First-principles data

LiNiSi2 (space group Cmcm) by LDA -> V/N 13 Å3/atom
ordered Hf0.25Zr0.75O2 (space group I-42m), -2% uniaxial deformation along [110] by PBEsol -> E(ε) − E(0) 3.433 meV per atom, uniaxial stress (tension positive) -4.910 GPa
CsCuO (space group I4/mmm) by PBEsol+U -> average electron effective mass 0.43 m₀
zinc blende magnesium monoxide by revPBE -> V/N 13 Å3/atom [measured: MgO (Fm-3m): volume 9.33 Å³/atom (298 K, diffraction)]
CsAgF3 (space group I4/mcm), (001) biaxial strain, ε = +0.8% by vdW-DF-cx -> D(E) averaged from about 0.2 eV below to about 0.2 eV above E_F 0.260 states/eV per atom, E(ε) − E(0) 0.243 meV per atom, mean in-plane stress σ_∥ (positive = tensile) 0.527 GPa
Ge2InNbO6 (space group Amm2) by SevenNet-0 (machine-learned potential) -> V/N 15 Å3/atom
LaLuTaNbO8 (space group P2), (010) biaxial strain, ε = -2% by MACE-MPA-0 (machine-learned potential) -> E(ε) − E(0) 9.516 meV per atom, mean in-plane stress σ_∥ (positive = tensile) -5.837 GPa
In2TeP (space group Imma), at 8 GPa by r2SCAN+D4 -> D(E) averaged from about 0.2 eV below to about 0.2 eV above E_F 0.165 states/eV per atom
PtS2 (space group P-3m1), +0.8% biaxial strain in the (0001) plane by PBE+D3(BJ) -> strain along the (0001) plane normal -1.188 %
HgZnSiS4 (space group I-4) by PBE -> calculated density 4.284 g cm⁻³, average nearest-neighbor distance ⟨d_NN⟩ 2.242 Å, unit cell dimension a 5.769 Å, unit-cell edge length c 9.838 Å, average distance from the S site to its 3 nearest neighbors 2.366 Å
NaYSn2O6 (space group P4/mmm) by HSE06@PBE -> calculated band-gap energy 3.3 eV
Hf2ZrS2Se4 (space group Cm) by LDA (remark: doubtful) -> average electron effective mass 0.51 m₀
VCr2N3 (space group P-6m2) by SevenNet-0 (machine-learned potential) -> bulk modulus K 358 GPa
Al2CS (space group R3m), -2% biaxial strain in the (0001) plane by MACE-MPA-0+D3(BJ) (machine-learned potential) -> E(ε) − E(0) 12.58 meV per atom, mean in-plane stress σ_∥ (positive = tensile) -6.988 GPa
Ba2H3NO6 (space group P-62m), +2% uniaxial deformation along [0001] by r2SCAN -> hole conductivity effective mass (directional harmonic mean) 1.459 m₀, E(ε) − E(0) 0.987 meV per atom, uniaxial stress (tension positive) 1.533 GPa
ordered Ga0.5Al1.5O3 (space group R32) by MACE-MPA-0 (machine-learned potential) -> energy relative to the R3 ordering 7.848 meV per atom